formula	space group	case	method	remark	result	lab value
rhombohedral Al3GaN7Sc3	#160	+1% uniaxial strain parallel to [1-100]	r²SCAN	-	lattice constant a 3.056 angstrom; c-axis length 51.48 angstrom; ρ 4.621 g/cc; mean nearest-neighbour (NN) spacing 2.111 angstrom; shortest bond length from Al to its first coordination sphere 2.076 angstrom; d_max from Al to its first coordination shell 2.128 angstrom	-
tetragonal Ga3NbV4	#139	-	r²SCAN	-	ρ 7.353 g/cc; mean nearest-neighbour (NN) spacing 2.594 angstrom; lattice constant a 4.353 angstrom; c-axis length 12.06 angstrom; average V-site bond length (14 nearest neighbors) 2.824 angstrom	-
tetragonal Al3MnNi2	#123	-	PBEsol+SOC	-	electronic DOS in a window of about ±0.4 eV centered on the Fermi energy 0.472 states/eV per atom; maximum local spin moment 2.332 μB; maximum absolute local orbital moment 0.023 μB	-
monoclinic Si2Sn3Y2	#12	-	r2SCAN+rVV10	-	ΔEf -0.44 eV atom⁻¹	-
rhombohedral Al3Ga2P5	#160	ε = +3.6% along [11-20], all other strain components zero	r²SCAN	-	hole effective mass (harmonic mean over directions) 0.299 m₀; E(ε) − E(0) 13.13 meV/atom; uniaxial stress σ (positive in tension) 5.661 GPa	-
Ti5VAlC3	R3m	+0.5% uniaxial strain along [0001]	r²SCAN	-	electronic DOS in a window of about ±0.2 eV centered on the Fermi energy 0.507 states/eV per atom; spin polarization P close to the Fermi level 46.82 %; maximum local spin moment 1.321 μB	-
monoclinic barium bismuthate	#12	12 GPa	HSE	-	lattice constant a 10.31 angstrom; unit-cell parameter b 5.944 angstrom; c-axis length 6.059 angstrom; ρ 8.663 g/cc; mean nearest-neighbour (NN) spacing 2.186 angstrom; shortest bond length from Bi to its first coordination sphere 2.063 angstrom	BaBiO3 (monoclinic distorted perovskite, C2/m): a = 6.182, b = 6.136, c = 8.663 Å (ceramic, 300 K, X-ray powder diffraction, on the paper's own axes); BaBiO3 (orthorhombic) at ambient pressure: density = 7.88 g/cm³
trigonal Mo3Nb4W2	#164	-	r²SCAN	-	lattice constant a 4.544 angstrom; c-axis length 8.391 angstrom; ρ 11.37 g/cc; mean nearest-neighbour (NN) spacing 2.742 angstrom	-
CsLi2Cl3	P-4m2	-	r2SCAN-L	-	ΔEf -2.04 eV atom⁻¹	-
tetragonal Nb5Ni2	#139	-	r²SCAN	-	ρ 8.670 g/cc; mean nearest-neighbour (NN) spacing 2.699 angstrom; lattice constant a 3.226 angstrom; c-axis length 21.43 angstrom; average Ni-site bond length (14 nearest neighbors) 2.826 angstrom	-
Co2Cu4AgPt	Pmm2	-	EAM (force field)	-	G_Hill 40.05 GPa; aggregate Young's modulus Y (VRH) 109.4 GPa; isotropic Poisson ratio (VRH) 0.366; longitudinal sound velocity vl (polycrystalline) 4.141 km/s; speed of sound (shear waves, polycrystal) 1.903 km/s; Debye temperature from elastic constants 273.9 K	-
triclinic C10H14MgN4O8	#2	biaxially strained by -0.75% in the (001) plane	r2SCAN+D3(BJ)	-	computed electronic band gap 3.50 eV	-
orthorhombic osmium tetrachloride (OsCl4)	#65	biaxially strained by +2% in the (001) plane	HSE06+D3	-	mean atomic volume 26.2 A^3/atom	-
orthorhombic AgNiRhRu	#35	-	GGA-PBEsol	-	electronic DOS in a window of about ±0.2 eV centered on the Fermi energy 1.459 states/eV per atom; ⟨vF⟩ 2.552 10⁵ m/s	-
Sb4Te3	R-3m	-1.5% biaxial strain in the (0001) plane	optPBE-vdW	-	computed electronic band gap 0.00 eV	-
trigonal K2NaO9Ta3	#164	biaxially strained by -2.4% in the (0001) plane	GGA-PBEsol	-	E(ε) − E(0) 16.77 meV/atom; mean biaxial stress (tension positive) -8.706 GPa	-
CaPt3Si2	P6/mmm	-	LDA	doubtful: it includes the strain energy of another functional's geometry	ΔEf -0.87 eV atom⁻¹	-
rhombohedral NbO6TaV2	#146	opposite spins on successive (0001) layers	r²SCAN	-	maximum local spin moment 2.257 μB; energy relative to the solution obtained from ferromagnetic initial spins 13.09 meV per V atom	-
Sr2InBi5	Cmmm	-	HSE03	-	computed electronic band gap 0.00 eV	-
monoclinic Co4Nb8Sb3Sn	#8	biaxially strained by -2.4% in the (100) plane	HSE	doubtful: the cell's symmetry or starting geometry may have kept it from a lower structure	electronic DOS in a window of about ±0.4 eV centered on the Fermi energy 0.514 states/eV per atom; E(ε) − E(0) 34.32 meV/atom; mean biaxial stress (tension positive) -2.844 GPa	-
orthorhombic CoGe2Y	#63	-	GGA-PBEsol	-	electronic DOS in a window of about ±0.2 eV centered on the Fermi energy 0.487 states/eV per atom; G_Hill 42.03 GPa; aggregate Young's modulus Y (VRH) 112.5 GPa; isotropic Poisson ratio (VRH) 0.339; longitudinal sound velocity vl (polycrystalline) 4.932 km/s; speed of sound (shear waves, polycrystal) 2.435 km/s	-
orthorhombic IrV5	#65	biaxially strained by +3% in the (100) plane	r²SCAN	-	mean atomic volume 13.6 A^3/atom	-
monoclinic NbSe3TeZr	#6	(001) plane strained biaxially by +3%, remaining dimensions unchanged	optB88-vdW	-	electronic DOS in a window of about ±0.4 eV centered on the Fermi energy 0.595 states/eV per atom	-
Ir8Te5S7	P1	-1.2% biaxial strain in the (001) plane	HSE	-	computed electronic band gap 0.59 eV	-
NaScAs2O7	C2	-1% biaxial strain in the (001) plane	HSE	-	d_max from As to its first coordination shell 1.752 angstrom; strain perpendicular to the (001) plane 0.977 %	-
orthorhombic In4NbRh6Ti	#65	-	GGA-PBEsol	doubtful: it relaxed to a cell whose proportions differ from the given one's by over 8%	computed electronic band gap 0.00 eV	-
AgAl4	R-3m	-	GGA-PBEsol	-	mean atomic volume 16.2 A^3/atom	-
orthorhombic magnesium aluminate (MgAl2O4)	#63	-	GGA-PBEsol	-	mean atomic volume 8.6 A^3/atom	MgAl2O4 (Fd-3m): volume = 9.45 Å³/atom (diffraction)
monoclinic La2LiO6Ru	#12	-	HLE16	-	magnetic moment 0.30 Bohr magnetons per atom	-
monoclinic Be3Ge4MgP8	#5	biaxially strained by -2.25% in the (001) plane	HSE	doubtful: two programs disagree under PBEsol	E(ε) − E(0) 11.77 meV/atom	-
tetragonal MnRbS2	#119	-	GGA-PBEsol	not the ground state	electronic DOS in a window of about ±0.2 eV centered on the Fermi energy 0.469 states/eV per atom; ⟨vF⟩ 2.841 10⁵ m/s; spin polarization P close to the Fermi level 98.09 %; G_Hill 17.83 GPa; aggregate Young's modulus Y (VRH) 46.06 GPa; elastic stiffness constant C11 60.84 GPa	-
monoclinic Ge3SrTe4	#6	lattice fixed to that of BaGe3Te4	GGA-PBEsol	-	lowest photon energy hν with α ≥ 10 μm⁻¹ 0.940 eV; R(589 nm) 55.62 %; real part of the complex refractive index at 589 nm 4.138; extinction coefficient k at 589 nm 3.300; real part of the complex refractive index at 193 nm 1.135; extinction coefficient k at 193 nm 1.919	-